{"compound": "(10-11)-oriented diindium selenide surface", "space_group": "P-3m1", "system": "8.9 Å film", "method": "DFT-LDA", "vacuum work function [eV]": 4.0}
{"compound": "MgZn7O8", "space_group": "C2", "system": "neutral zinc vacancy (VZn) (site 3 of 4), 32-atom cell, from the pure elements", "method": "r2SCAN meta-GGA", "formation enthalpy [eV]": 6.2}
{"compound": "Ag3Te2", "space_group": "P2", "system": "Li substituting for Ag (10-fold site), 1 in 18", "method": "HSE06 hybrid DFT", "substitution energy E_sub [eV]": -1.3}
{"compound": "TiSn2PtSe8", "space_group": "P1", "system": "neutral antisite titanium on the tin sublattice (TiSn) (site 1 of 2), 24-atom cell", "method": "HSEsol", "DOS near E_F (about ±0.4 eV) [states/eV per atom]": 0.175}
{"compound": "tetragonal strontium titanium trioxide", "space_group": "I4/mcm", "system": "bismuth substitutional on strontium (BiSr), 1 in 8", "method": "HSE06 hybrid DFT", "remark": "doubtful: it includes the strain energy of another functional's geometry", "substitution energy E_sub [eV]": 6.4}
{"compound": "MAX-phase Zr2InN", "method": "HSEsol", "DOS near E_F (about ±0.4 eV) [states/eV per atom]": 0.305}
{"compound": "(001)-oriented IrInO4 surface", "space_group": "P2/c", "system": "7.9 Å film", "method": "SCAN+rVV10", "vacuum work function [eV]": 6.0}
{"compound": "SbAsTe3", "space_group": "C2/m", "method": "PET-OMAD-S (machine-learned potential)", "remark": "doubtful: it includes the strain energy of another functional's geometry", "E_f [eV/atom]": 0.0}
{"compound": "SrSn5Te6", "space_group": "C2/m", "system": "aluminum substitutional on tin (AlSn) (site 3 of 3), 1 in 15", "method": "BEEF-vdW", "remark": "doubtful: it includes the strain energy of another functional's geometry", "substitution energy E_sub [eV]": 0.7}
{"compound": "Al2BP3", "system": "slab cut parallel to the (100) plane, about 7 Å thick (on the ordered crystal's own axes)", "method": "HSE06 hybrid DFT", "E_vac − E_CBM [eV]": 4.5}
{"compound": "scandium orthoniobate", "space_group": "Pnc2", "system": "germanium substitutional on niobium (GeNb), 1 in 8", "observed": "undoped ScNbO4 (monoclinic wolframite-type, P2/c): band gap = 4.8 eV (powder, UV-vis diffuse reflectance)", "method": "B3LYP", "calculated widest gap in the density of states around E_F [eV]": 4.147, "calculated HOMO-LUMO energy gap ΔE_HL [eV]": 0.705, "total magnetic moment per cell [μB]": 1, "maximum local spin moment [μB]": 0.321}
{"compound": "Mg3RhAg2", "space_group": "P-3m1", "method": "r2SCAN+D3(BJ)-ATM", "E_f [eV/atom]": -0.3}